Simulation summary

## trigonal VSc2N3 (P-3m1)
optB88-vdW results
DOS within ~0.4 eV of EF: 0.301 states/eV per atom

## orthorhombic Ni2LaAs2 (Cmme), Cr_Ni (4-fold site), 1 in 12
GGA-PBEsol results
lattice parameter along the a axis: 5.943 Å
cell parameter along the b axis: 5.963 Å
unit-cell edge length c: 9.433 Å
average nearest-neighbor distance at the 4-coordinate dopant site: 2.466 Å
relative change in volume per atom: 0.765 %

## rhombohedral AlAg (R-3m), neutral V_Ag, 32-atom cell
GGA-PBE results
average outward relaxation of the first-neighbor shell around the defect: -0.041 Å
maximum host-atom displacement: 0.050 Å

## rhombohedral Sb (R-3m), (0001) surface, 7.3 Å film
GGA-PBE results
workfunction: 4.09 eV
measured: Sb (rhombohedral, R-3m): work function = 4.55 eV

## monoclinic ordered Ba0.5Sr0.5Mg (Cm)
GGA-PBE results
lattice parameter along the a axis: 13.39 Å
cell parameter along the b axis: 4.068 Å
unit-cell edge length c: 6.201 Å
crystal density: 2.912 g cm⁻³
average nearest-neighbour interatomic distance: 3.438 Å
β angle of the conventional unit cell: 112.5 °

## 2-MnP4 (P-1), (001) facet, 9.8 Å film
GGA-PBE results
remark: doubtful
ionization potential (IP): 4.99 eV

## rhombohedral ZnCuSe2 (R3m)
GGA-PBEsol results
DOS within ~0.4 eV of EF: 0.478 states/eV per atom

## fcc Co
GGA-PBE results
DOS within ~0.4 eV of EF: 1.116 states/eV per atom
spin polarization P close to the Fermi level: -56.60 %
maximum local spin moment: 1.652 Bohr magnetons
measured: Co (cubic close-packed (fcc), nanocrystalline, Fm-3m): ordered moment = 1.8 μB (film, 21.6 nm, for Co, 300 K, SQUID magnetometry)

## orthorhombic SnTiSe4 (Imma)
GGA-PBEsol results
atomic volume: 24.1 Å³/atom

## monoclinic BiSb3Se2Te4 (Cm)
HSE06@PBE results
computed energy band gap: 0.36 eV

## tetragonal ZrHfCo4Si4 (P4/mmm)
PET-OMat-S (machine-learned potential) results
elastic tensor component C44: 103.8 GPa

## rhombohedral ordered Si0.5Ge0.25Sn0.25 (R3m), (11-20) facet, 6.1 Å film, hydrogen-capped
revPBE results
computed energy band gap: 1.55 eV

## rhombohedral Ti2NiCoO6 (R3), Fe_Co, 1 in 4
r²SCAN results
remark: doubtful
computed maximum gap around the Fermi energy: 1.266 eV

## tetragonal ordered CdTe0.5S0.5 (P-4m2)
PBE0@PBE results
computed energy band gap: 2.02 eV

## WMoTe4 (Pmma)
LDA (VWN) results
remark: doubtful
mh* (harmonic average over directions): 0.596 m0

## CaBGeP, (100) film, about 8 Å thick (on the ordered crystal's own axes), with Si for the outermost Ge
GGA-PBEsol results
workfunction: 3.79 eV